DFT results

Crystal; Space group; System; Theory; Result; measured
TlPb4Se5; #87; -; r2SCAN, from the Fermi surface; mean intraband plasma frequency 2.27 eV; -
CsPtTl4; #51; -; r2SCAN; "root-mean-square band velocity at EF 4.79 10⁵ m/s; intraband plasma frequency for a-axis polarisation 3.21 eV; Drude plasma frequency for E ∥ b 3.36 eV; unscreened plasma frequency along c 1.66 eV"; -
ordered MgTe0.25Se0.5S0.25; #115; -; MPB, on r2SCAN+rVV10 with the gap of HSE06; smallest centre-to-centre separation of a waveguide pair at λ = 1310 nm 1852 nm; -
W2SbAs3O12; #6; -; r2SCAN; r2SCAN-BTE phonon thermal conductivity at 300 K, maximised over all directions 7.18 W m⁻¹ K⁻¹; -
AgHg2InTe4; #121; -; Boltzmann equation in r2SCAN+rVV10; "r2SCAN BTE coherent share of κ_lat at 300 K 11.85 %; mean ratio of phonon line width to phonon frequency at 300 K (DFT-BTE, r2SCAN) 5.67 %"; -
ZnSnSbP; Cc; temperature: 300, mass of: Sn, mass: 28.1; Boltzmann equation in r2SCAN, with Sn's mass set to 28.1; "coherence fraction κC/(κP + κC) at 300 K from r2SCAN BTE calculations with one element's mass modified 0.57 %; r2SCAN BTE 4ph share of heat-carrying phonon scattering at T = 300 K with mass substitution on one element 8.7 %; κ-weighted median phonon MFP at 300 K with mass substitution on one element (Boltzmann transport, r2SCAN meta-GGA) 289.2 nm; a-axis lattice thermal conductivity κ_lat at 300 K with mass substitution on one element (r2SCAN, phonon BTE) 12.78 W m⁻¹ K⁻¹; phonon thermal conductivity along the b axis at T = 300 K from r²SCAN Boltzmann transport calculations with the mass of one atomic species modified 11.43 W m⁻¹ K⁻¹; c-axis lattice thermal conductivity at 300 K from the Boltzmann transport equation in r2SCAN with the atomic mass of one element altered 12.97 W m⁻¹ K⁻¹"; -
YZrSn; #129; -; G0W0@r2SCAN; "hot-electron lifetime at 2 eV (G0W0) 4.4 fs; hot-electron inelastic mean free path at 2 eV calculated with G0W0 1.7 nm; hot-electron inelastic mean free path at 5 eV calculated with G0W0 0.5 nm; G0W0 quasiparticle lifetime of holes 2 eV below the Fermi level 4.8 fs; hole IMFP at 2 eV (G0W0) 1.0 nm"; -
MnP-type PdGe; Pnma; -; r2SCAN+rVV10; "intermediate principal plasma energy normalized to the largest 0.99; solar absorptance αs (flat surface) 41 %; T_vis (daylight, 10 nm thick film) 20 %; quasi-static Q_LSPR (−ε1/ε2) at 633 nm 0.00; 633 nm reflectivity 54 %; polarization contrast in reflectance at 633 nm 8 points"; -
Tl2SnO3; Pnma; -; G0W0@r2SCAN; offset of the lowest direct bandgap above the fundamental bandgap in one-shot GW before excitonic corrections 0.00 eV; -
Co3Al2Si3O12; #230; -; r2SCAN+U; "density 4.48 g/cm3; signed distance to the hull of all other phases (positive above) 13 meV/atom"; -
Gd2SiO5; #15; -; HSE06; computed energy band gap 6.30 eV; Gd2SiO5 (P21/c): band gap 5.95 eV
PtTe; R-3m; -; optB86b-vdW; average volume per atom 23.1 Å³/atom; volume 22.65 Å³/atom (diffraction)
C8N2F4; #19; (110) slab; r2SCAN+rVV10; surface energy γ 0.16 J/m^2; -
Nb4Ru; #12; (20-1) slab; r2SCAN; surface energy γ 2.63 J/m^2; -
In5As3S3; #8; -; r2SCAN; average volume per atom 28.1 Å³/atom; -
Sc2GaC; P63/mmc; -; G0W0@r2SCAN; "hot-electron lifetime at 2 eV (G0W0) 6.9 fs; hot-electron inelastic mean free path at 2 eV calculated with G0W0 3.29 nm; hot-electron inelastic mean free path at 5 eV calculated with G0W0 0.5 nm; G0W0 quasiparticle lifetime of holes 2 eV below the Fermi level 4.4 fs; hole IMFP at 2 eV (G0W0) 1.2 nm"; -
Bi3WO7; #5; -; r2SCAN+U; computed lowest direct bandgap 1.68 eV; -
Al9Si2O16(BO3); #8; -; DD-RSH-CAM; computed energy band gap 9.33 eV; -
Nb5SiB2 T2 phase; -; -; r2SCAN; compression modulus 227 GPa; -
ScHfPd6; #123; -; r2SCAN; computed energy band gap 0.00 eV; -
gurimite (Ba3V2O8); -; -; r2SCAN; static dielectric constant κ 19.4; static permittivity 13 (ceramic, at microwave frequency)
BaIn2Te4; #66; -; r2SCAN+rVV10; "frequency of the softest optical mode at the Brillouin-zone center 31 cm^-1; maximum phonon frequency ω_max at Γ (with NAC) 196 cm^-1; largest principal static dielectric constant 13.7"; -
ordered Cd0.8Zn0.2Te; #82; (132) slab; r2SCAN; surface energy γ 0.28 J/m^2; -
Sc2BiSe; #194; (10-10) slab; r2SCAN+rVV10; surface energy γ 0.91 J/m^2; -